Simulation summary

beta-Si3N4, +0.75% uniaxial strain along [0001]; non-SCC DFTB (tight binding); volume per atom 11 A^3/atom [observed: unstrained Si3N4 (P63/m): volume 10.39 Å³/atom (150 K, diffraction)]